Simulation summary

W3Ru5 (P-6m2, No. 187); PBEsol (remark: without LO-TO splitting); top optical phonon 231 cm-1
Ba2BiNbO6 (R-3, No. 148), -2% biaxial strain in the (0001) plane; r2SCAN (remark: without LO-TO splitting); top optical phonon 777 cm-1
SrSn2 (I41/amd, No. 141); PBEsol (remark: without LO-TO splitting); top optical phonon 163 cm-1
AgGaSe2O8 (C2/m), -1% biaxial strain in the (001) plane; PBEsol (remark: without LO-TO splitting); top optical phonon 918 cm-1
FeCr2S4 (C2/m, No. 12), at 12 GPa; PET-OMat-S (machine-learned potential) (remark: without LO-TO splitting); top optical phonon 461 cm-1; vs measured: FeCr2S4 (cubic spinel, Fd-3m) at ambient pressure: highest zone-centre phonon = 380 cm⁻¹ (single crystal, FIR reflectivity)
Ni2PtCo (P4/mmm, No. 123); SOGGA (remark: without LO-TO splitting); top optical phonon 259 cm-1
Si7C (Amm2, No. 38), on the lattice of Ge7C; HSE06 (remark: without LO-TO splitting); top optical phonon 564 cm-1
LaAs2O4I (P4/mmm, No. 123); MACE-MPA-0 (machine-learned potential) (remark: without LO-TO splitting); top optical phonon 452 cm-1